Simulation summary

DFT (PBEsol) run on Ti6CO2 in P-31m, trigonal finished: B_0 = 200 GPa
DFT (r2SCAN) run on WC-type MoP, He in an interstitial position finished: binding energy of a single interstitial He atom = -4.47 eV, effective volume of one added helium atom = 6.7 Å^3, change in total cell magnetisation on addition of one helium atom = 0.00 μB
r²SCAN+rVV10 run on LaAsS in Pnma, orthorhombic finished: volume per atom = 23.7 A^3/atom
DFT (r2SCAN) run on ZrAgZn in P63/mmc, hexagonal finished: elongation of the Wulff shape = 1, flatness of the equilibrium crystal habit = 1.18, fraction of the Wulff shape covered by the predominant {hkl} family = 49 %, average surface energy γ_avg of the Wulff particle = 1.556 J/m2, 5 nm particle formation energy = 0.026 eV/atom, Wulff shape sphericity Ψ = 0.96
r²SCAN+U run on Cu5O2(AsO4)2 in P-1, triclinic finished: B_0 = 68 GPa
r²SCAN+rVV10 run on AgAl2AsSe2 in I-4m2 finished: formation energy = -0.65 eV/atom
DFT (r2SCAN) run on Pd8Au2Te(0 0 1) in C2/m, monoclinic finished: work function = 4.75 eV
r²SCAN+rVV10 run on UVC2 in Pnma, orthorhombic finished: B_0 = 253 GPa
DFT (r2SCAN) run on pyrochlore Tl2Mn2O7 finished: highest magnetic moment on any atom = 2.55 μB, spontaneous magnetization = 0.58 T, energy by which FM order is favored over the best competing order = 5 meV per magnetic atom [experiment: ordered moment 2.907 μB (for Mn, neutron powder diffraction), saturation magnetisation 0.4 T]
DFT (r2SCAN) run on Nb3Fe8Pt in R3m, rhombohedral finished: elongation of the Wulff shape = 1, flatness of the equilibrium crystal habit = 1.03, fraction of the Wulff shape covered by the predominant {hkl} family = 27 %, average surface energy γ_avg of the Wulff particle = 2.53 J/m2, 5 nm particle formation energy = 0.157 eV/atom, Wulff shape sphericity Ψ = 0.98
r²SCAN+rVV10 run on CdSiAsP in I212121, orthorhombic finished: electron effective mass m* = 0.35 m₀
DFT (r2SCAN) run on RbAgO in I4/mmm, tetragonal, neutral O monovacancy finished: total magnetic moment change ΔM upon vacancy formation = 0.00 μB
DFT (r2SCAN) run on RbBiSiS4 in P21/c, monoclinic finished: r2SCAN electronic dielectric constant = 5.28
optB86b-vdW run on ZrTiSe4(0 0 1) in P2/m, monoclinic finished: surface energy γ = 0.21 J/m2
HSEsol run on NaCuO2 in C2/m, monoclinic finished: volume per atom = 11.1 A^3/atom [experiment: volume 11.45 Å³/atom (diffraction)]
HSE06 without dispersion (on r²SCAN+rVV10's structures) run on GaTeCl in Pnnm, orthorhombic, scheme: MBD-FI, parts: layers finished: exfoliation energy E_exf at the HSE06 level with no vdW term = -0.9 meV/Å^2